{"formula": "TiBiFe2O6", "sg": "R3", "xc": "CHGNet 0.3.0 (machine-learned potential)", "remark": "without LO-TO splitting", "highest zone-center phonon [cm⁻¹]": 587}
{"formula": "ScAg2Al", "sg": "Fm-3m, #225", "lab value": "volume = 17.68 Å³/atom (diffraction)", "xc": "revTPSS", "volume [Å³ per atom]": 17.4}
{"formula": "Sc4RuZnGa2", "sg": "R-3m, #166", "xc": "PET-OMAD-S (machine-learned potential)", "remark": "without LO-TO splitting", "highest zone-center phonon [cm⁻¹]": 253}
{"formula": "NaFeZr2O6", "sg": "Amm2", "xc": "DFT (PBEsol)", "remark": "not the ground state; doubtful", "electron effective mass [electron masses]": 4.19}
{"formula": "Li2SrTa2S7", "sg": "I4/mmm, #139", "case": "pressurized to 2 GPa", "xc": "DFT (PBE)", "change in volume [%]": -5.243}
{"formula": "ZrWSe2Te2", "sg": "P3m1, #156", "xc": "r2SCAN+rVV10", "density of states within about 0.2 eV of the Fermi level [states/eV per atom]": 0.393}
{"formula": "Bi4S3Te3", "sg": "Immm, #71", "case": "pressurized to 2 GPa", "xc": "revPBE", "density of states within about 0.2 eV of the Fermi level [states/eV per atom]": 0.635}
{"formula": "Al3InN4", "sg": "P6_3mc, #186", "case": "(0001) plane strained biaxially by +3%", "xc": "PET-OMat-S (machine-learned potential)", "energy relative to the unstrained cell [meV/atom]": 22.80, "mean in-plane stress, positive in tension [GPa]": 9.807}